At the PET-OMAD-S (machine-learned potential) level, BaAu2Zn2 in I4/mmm shows an energy of formation of -0.46 eV/atom.

At the r²SCAN+D3(BJ)+SOC level, Hg<sub>2</sub>S<sub>5</sub>SeZn<sub>4</sub> in No. 160 (remark: doubtful: it includes the strain energy of another functional's geometry) shows an energy of formation of -0.72 eV/atom.

At the optPBE-vdW level, Cu2CdGeS3Se in Cm shows an energy of formation of -0.47 eV/atom.

According to DFT (PBEsol), BiCs<sub>2</sub>LaS<sub>4</sub> in No. 10 has an energy of formation of -1.37 eV/atom.

According to PET-OMAD-S+D3(BJ) (machine-learned potential), GaInN<sub>4</sub>Sc<sub>2</sub> in No. 99 has an energy of formation of -1.12 eV/atom.

At the SOGGA level, NaAgGa2Te4 in I-4 shows an energy of formation of -0.31 eV/atom.

At the r2SCAN meta-GGA level, CoNi3Te8 in R-3 shows an energy of formation of -0.15 eV/atom.

At the DFT-LDA level, AlAsPSc in No. 115 shows an energy of formation of -0.63 eV/atom.

At the MACE-MPA-0+D3(BJ) (machine-learned potential) level, Be<sub>2</sub>Mg<sub>2</sub>SeTe<sub>3</sub> in No. 115 shows an energy of formation of -0.56 eV/atom.

According to SCAN, Ba<sub>3</sub>CaO<sub>9</sub>Ru<sub>2</sub> in No. 164 (remark: doubtful: it includes the strain energy of another functional's geometry) has an energy of formation of -2.37 eV/atom.

According to DFT-LDA, chalcopyrite AgAlS2 in I-42d has an energy of formation of -0.87 eV/atom.

According to DFT-LDA, Ti2WAl3 in P-3m1 has an energy of formation of -0.25 eV/atom.

According to r2SCAN meta-GGA, MnCoRuSn in Pmmm has an energy of formation of -0.09 eV/atom.

At the DFT (PBEsol) level, CuGa<sub>2</sub>Ru in No. 123 shows an energy of formation of -0.21 eV/atom.

According to HSE06 hybrid DFT, CsTl2I3 in P-3m1 has an energy of formation of -1.12 eV/atom.

According to DFT-LDA, AgLaSb in No. 194 has an energy of formation of -0.77 eV/atom.

Measurements on K2S (Fm-3m) find a formation enthalpy of -380.6 kJ/mol (powder, 298.15 K, National Bureau of Standards selected value from evaluated thermochemical measurements). At the DFT-LDA level, K<sub>2</sub>S in No. 136 shows an energy of formation of -1.07 eV/atom.

According to r2SCAN meta-GGA, NiTiV<sub>3</sub>Zn in No. 139 has an energy of formation of -0.07 eV/atom.

At the PET-OMat-S (machine-learned potential) level, Ga<sub>4</sub>Nb<sub>3</sub>Pd<sub>4</sub>Zr in No. 8 shows an energy of formation of -0.48 eV/atom.

As measured, Ni3Sb (δ, Pmmn) has a formation enthalpy of -75.3 kJ/mol, or -0.195 eV/atom. According to DFT (PBEsol), Ni<sub>3</sub>Sb in No. 194 has an energy of formation of -0.17 eV/atom.

According to HSE06 hybrid DFT, C<sub>6</sub>Hf<sub>2</sub>Mo<sub>3</sub>V in No. 156 has an energy of formation of -0.35 eV/atom.

According to r²SCAN+D3(BJ), Mo<sub>3</sub>S<sub>4</sub>Se<sub>2</sub>Te<sub>2</sub>Zr in No. 1 has an energy of formation of -0.86 eV/atom.

At the DFT (PBEsol) level, Mg<sub>4</sub>NbS<sub>5</sub> in No. 87 shows an energy of formation of -1.21 eV/atom.

According to r2SCAN meta-GGA, MgLaPd2Ge in I-4m2 has an energy of formation of -0.73 eV/atom.

At the r2SCAN meta-GGA level, ordered Mo<sub>0.25</sub>W<sub>0.75</sub>N in No. 38 shows an energy of formation of -0.24 eV/atom.

According to MACE-MPA-0 (machine-learned potential), Al<sub>2</sub>C<sub>3</sub>Cr<sub>6</sub>Ga in No. 12 has an energy of formation of -0.18 eV/atom.

At the SevenNet-0 (machine-learned potential) level, As<sub>3</sub>Ga<sub>4</sub>InN<sub>2</sub> in No. 160 shows an energy of formation of -0.02 eV/atom.

According to r²SCAN+SOC, Cu<sub>2</sub>Hf<sub>2</sub>TaZr<sub>3</sub> in No. 107 has an energy of formation of -0.01 eV/atom.

At the DFT (PBEsol) level, AcGaLi<sub>2</sub>SSe<sub>3</sub> in No. 8 shows an energy of formation of -1.36 eV/atom.

At the RPA@r²SCAN level, La<sub>2</sub>O in No. 123 (remark: doubtful: it includes the strain energy of another functional's geometry) shows an energy of formation of -1.92 eV/atom.

According to HSE06 hybrid DFT, Mg<sub>2</sub>Sn<sub>2</sub>Sr in No. 139 has an energy of formation of -0.48 eV/atom.

At the DFT (PBEsol) level, Nb4CN2 in I-4m2 shows an energy of formation of -0.97 eV/atom.